First-principles data

At the Vashishta (force field) level, wurtzite InP (remark: without LO-TO splitting) shows a highest-frequency Γ mode without LO–TO splitting of 358 cm-1. When InP (zincblende, F-43m) is measured, the highest zone-centre phonon is 308.2 cm⁻¹ (4.2 K, quoted from earlier work).

At the DFT-r2SCAN level, W2MoCrN4 (space group P-3m1) (-3% uniaxial strain along [0001], other dimensions held) (remark: doubtful) shows a strain energy per atom of 22.32 meV per atom and a uniaxial stress (tension positive) of -25.73 GPa.

At the DFT (LDA) level, SnGe₃ (space group No. 164) (-0.8% biaxial strain in the (0001) plane) shows a lowest optical-branch frequency at the BZ center (negative for an imaginary mode) of 40.12 cm-1.

At the LDA (VWN) level, Ni2In-type FeNiGe (+0.8% biaxial strain in the (11-20) plane) shows a net spin moment of 0.73 Bohr magnetons per atom.

At the DFT-PBE level, InGaAs₂ (space group No. 115) (on the lattice of InGaP2) shows a theoretical band gap of 0.31 eV. Experimentally, Ga0.5In0.5As (alloy) has a band gap of 0.8 eV (polycrystal, 100 K, direct, n = 5e16 to 2.5e18 cm-3, photoconductivity).

At the PET-OMAD-S (machine-learned potential) level, Hf₂ZrTiSi₄ (space group No. 6) (+1.5% biaxial strain in the (100) plane, other dimensions held) shows a strain energy per atom of 7.649 meV per atom and a mean in-plane stress σ_∥ (positive = tensile) of 4.812 GPa.

At the rev-vdW-DF2 level, a sheet of GeSe shows a reciprocal of the direction-averaged inverse hole effective mass of 0.200 m_e.

At the DFT-r2SCAN level, ZnSbBiO (space group No. 129) (at 3 GPa) shows a volume of 19.5 Å^3/atom.

According to PET-OMAD-S (machine-learned potential), Nb4TaN5 (space group P-6m2) (-2% uniaxial strain along [0001]) has a volume of 10.6 Å^3/atom.

According to rev-vdW-DF2, 1T-HfSe₂ (space group No. 164) has a lattice parameter a of 3.734 Å, a lattice constant c of 6.166 Å, a ρ of 7.503 g/cc and a ⟨d_NN⟩ of 2.674 Å. Measurements on HfSe2 (P-3m1) find a = 3.748 Å (CdI2 type) and a density of 7.46 g/cm³.

At the PBE0 level, Zr₂GeSiO₈ (space group No. 35) shows a theoretical band gap of 4.95 eV.

At the DFT-HSE06 level, Al₂S₃ (space group No. 9) (on the lattice of Ga2S3) shows a theoretical min. direct gap of 4.060 eV. When unstrained Al2S3 (α, P61) is measured, the band gap is 4.1 eV (300 K).